Comparing methods with experiment: volume

### Ce3Ni2Si8 (Cmmm)
| source | value | notes |
|---|---|---|
| r2SCAN | 17.46 Å³/atom | calculated |
| PBE | 17.25 Å³/atom | calculated |
| measured | 17.04 Å³/atom | diffraction |

### Na2Ca3B5O8(SO4)2(OH)2Cl (C2/c)
| source | value | notes |
|---|---|---|
| r2SCAN | 11.17 Å³/atom | calculated |
| measured | 11.37 Å³/atom | diffraction |

### 1:2 ordered perovskite Ba3MgNb2O9
| source | value | notes |
|---|---|---|
| LDA | 13.1 Å³/atom | calculated |
| PBE | 14 Å³/atom | calculated |
| HSE06+D3 | 13.21 Å³/atom | calculated |
| r2SCAN | 13.72 Å³/atom | calculated |
| PBEsol | 13.52 Å³/atom | calculated |
| measured | 13.64 Å³/atom | diffraction |
| measured | 13.65 Å³/atom | diffraction |

### Na2CuFeF7 (C2/c)
| source | value | notes |
|---|---|---|
| r²SCAN+U | 12.53 Å³/atom | calculated |
| measured | 12.72 Å³/atom | 293 K, diffraction |

### Si2NCl5 (P21/c)
| source | value | notes |
|---|---|---|
| r²SCAN+rVV10 | 25.54 Å³/atom | calculated |
| measured | 27.38 Å³/atom | diffraction |

### α-quartz BeF2 (P3121)
| source | value | notes |
|---|---|---|
| SevenNet-l3i5+D3(BJ) (machine-learned potential) | 10.95 Å³/atom | calculated |
| PBEsol | 11.48 Å³/atom | calculated |
| r2SCAN | 10.83 Å³/atom | calculated |
| LDA | 10.17 Å³/atom | calculated |
| HSE06 | 11.57 Å³/atom | calculated |
| measured | 11.21 Å³/atom | 100 K, diffraction |

### In(TeO3)Cl (P21/c)
| source | value | notes |
|---|---|---|
| HSE06+D3 | 16.05 Å³/atom | calculated |
| r²SCAN+rVV10 | 16.36 Å³/atom | calculated |
| measured | 16.45 Å³/atom | 293 K, diffraction |

### rhombohedral perovskite LaCrO3
| source | value | notes |
|---|---|---|
| r2SCAN | 11.71 Å³/atom | calculated |
| MACE-MPA-0 (machine-learned potential) | 12.28 Å³/atom | calculated |
| PBE | 11.84 Å³/atom | calculated |
| PBEsol | 11.37 Å³/atom | calculated |
| r²SCAN+U+rVV10 | 11.65 Å³/atom | calculated |
| measured | 11.79 Å³/atom | diffraction |

### NaTaO3 (Pnma)
| source | value | notes |
|---|---|---|
| r2SCAN | 12.81 Å³/atom | calculated |
| PBEsol | 12.9 Å³/atom | calculated |
| measured | 12.54 Å³/atom | diffraction |
| measured | 11.74 Å³/atom | diffraction |

### Heusler PrAg2In
| source | value | notes |
|---|---|---|
| r2SCAN | 22.6 Å³/atom | calculated |
| measured | 22.13 Å³/atom | diffraction |

### TaTe2Br6 (P-1)
| source | value | notes |
|---|---|---|
| r²SCAN+rVV10 | 32.56 Å³/atom | calculated |
| r²SCAN+D4 | 33.73 Å³/atom | calculated |
| measured | 32.77 Å³/atom | diffraction |

### C5H9O4PS (Pna21)
| source | value | notes |
|---|---|---|
| r²SCAN+rVV10 | 9.31 Å³/atom | calculated |
| measured | 10.00 Å³/atom | 292 K, diffraction |